Co2OS (P-6m2, no. 187) by DFT (r2SCAN) (remark: doubtful) -> density of states within about 0.2 eV of the Fermi level 0.473 states/eV per atom
trinickel nitride (P6322, no. 182), (0001)-plane biaxial strain: +1% by PET-OMat-S (machine-learned potential) -> energy relative to the unstrained cell 1.438 meV/atom, mean in-plane stress, positive in tension 2.322 GPa
ordered Ta1.6Nb0.4C (C2/m, no. 12), uniaxial strain ∥ [100]: +1.5% by DFT-PBEsol -> density of states within about 0.4 eV of the Fermi level 0.329 states/eV per atom, energy relative to the unstrained cell 4.050 meV/atom, uniaxial stress, positive in tension 6.130 GPa
fcc gold by DFT (LDA) -> bulk modulus 198 GPa [experiment: bulk modulus = 172.5 GPa (single crystal, 300 K, ultrasonic pulse-echo)]
MnFeAlSb (P21, no. 4), uniaxial strain ∥ [001]: +3% by DFT-PBE -> density of states within about 0.2 eV of the Fermi level 0.794 states/eV per atom, spin polarisation near the Fermi level -47.00 %, largest spin moment on one atom 2.492 μB, energy relative to the unstrained cell 5.668 meV/atom, uniaxial stress, positive in tension 3.910 GPa
ordered PdTe0.5Se1.5 (P21, no. 4), (010)-plane biaxial strain: +2.4% by DFT-PBEsol -> density of states within about 0.4 eV of the Fermi level 0.552 states/eV per atom, energy relative to the unstrained cell 6.811 meV/atom, mean in-plane stress, positive in tension 2.293 GPa
PbCdSe2 (P3m1, no. 156) by DFT-PBEsol -> volume 33.5 Å³/atom
RhCo (P-6m2), -2.4% biaxial strain in the (10-10) plane by vdW-DF -> volume 13.1 Å³/atom
Al3B5N8 (Cm, no. 8), uniaxial strain ∥ [100]: -1% by GLLB-SC -> hole mass (harmonic mean over directions) 0.736 m_e
MoRh (P4/mmm, no. 123) by MACE-MPA-0 (machine-learned potential) -> volume 14.8 Å³/atom
ordered Ge1.5Si1.5N4 (R3, no. 146), uniaxial strain ∥ [0001]: -3.6% by DFT-PBEsol (remark: doubtful) -> hole mass (harmonic mean over directions) 1.262 m_e, energy relative to the unstrained cell 18.70 meV/atom
ordered Sn0.4375Ge0.125Si0.4375 (P3m1, no. 156), at 4 GPa by DFT-PBEsol -> volume 24.7 Å³/atom
cubic lead(II) zirconate by DFT (r2SCAN) -> computed band gap 2.84 eV
LuYFe4 (F-43m, no. 216) by PET-OMat-S (machine-learned potential) -> shear modulus (Hill average) 44.16 GPa, Young's modulus (Hill average) 109.2 GPa, elastic constant C11 123.0 GPa, elastic constant C12 42.24 GPa, elastic constant C44 46.87 GPa, Poisson's ratio (Hill average) 0.237
zinc-blende tin monocarbide (F-43m, no. 216) by PET-MAD-S 1.6 (machine-learned potential) (remark: without LO-TO splitting) -> highest zone-center phonon 545 cm-1
zirconium(IV) iodide (P2/c, no. 13), at 6 GPa by DFT (LDA) -> computed band gap 0.92 eV